Simulation summary

crystal & space group & case & theory & volume [Å³/atom] & experiment \\
\hline
rock-salt HfC & Fm-3m & - & PBE & 12.6 & - \\
ordered CuGa1.5Al1.5 & P-4m2 & - & PBEsol & 15.0 & - \\
calcium copper iron oxide (Ca2CuFeO4) & P4/mmm & +3.6% (001) biaxial strain & PBE+rVV10L & 12.8 & - \\
molybdenum titanium telluride (MoTiTe4) & P4/mmm & +1.5% (001) biaxial strain & PBEsol & 25.2 & - \\
AgAsSe2 & P3m1 & - & SevenNet-l3i5 (machine-learned potential) & 28.0 & AgAsSe2 (R-3m): volume = 22.54 Å³/atom (diffraction) \\
In4ISe2S & Cm & at 2 GPa & LDA & 25.4 & - \\
L12 ScGa3 & - & - & LDA & 16.1 & volume = 17.17 Å³/atom (diffraction) \\
cadmium lead selenide (CdPbSe2) & P3m1 & - & PET-OMat-S (machine-learned potential) & 34.9 & - \\
ordered Zr0.5Ti0.5O2 & P21 & uniaxial strain ε = -3% along [010] & LDA & 10.3 & - \\
HfZrTi2N2 & P21 & -2.4% biaxial strain in the (010) plane & PET-OMat-S (machine-learned potential) & 14.0 & - \\
strontium zirconium oxide (Sr2ZrO4) & Pbam & - & rigid-ion Morse (force field) & 15.4 & - \\
shandite Co3InSnS2 & - & - & PBEsol & 15.0 & - \\
strontium tin selenide (SrSnSe2) & R-3m & - & PET-OMat-S (machine-learned potential) & 30.0 & - \\
In4TeSeS2 & P3m1 & - & optB86b-vdW & 29.5 & - \\
SbBN2 & Cmm2 & - & rev-vdW-DF2 & 12.7 & - \\
ordered ZnS0.8Se0.2 & I-4m2 & +1.2% (001) biaxial strain & Stillinger-Weber (force field) & 20.6 & - \\
C5Si11 & Pm & - & GFN1-xTB (tight binding) & 15.4 & - \\
wurtzite GaSb & - & - & PBE & 29.9 & - \\
manganese nickel phosphide (MnNiP) & P-62m & -0.8% (11-20) biaxial strain & PBEsol & 10.9 & - \\
lead tin titanium oxide (Pb2SnTiO6) & P4/mmm & - & PBE & 13.2 & - \\
monoclinic BaBiO3 & C2/m & - & r²SCAN+D4 & 16.5 & volume = 16.42 Å³/atom (diffraction) \\
BAlAsSb & P3m1 & at 4 GPa & PET-OMAD-S (machine-learned potential) & 19.4 & - \\
SiGe2C & P3m1 & - & r²SCAN+rVV10 & 16.3 & - \\
ordered LiTa0.5Nb0.5O3 & R3 & uniaxial strain ε = +1.2% along [11-20] & PET-OMat-S+D3(BJ) (machine-learned potential) & 10.7 & - \\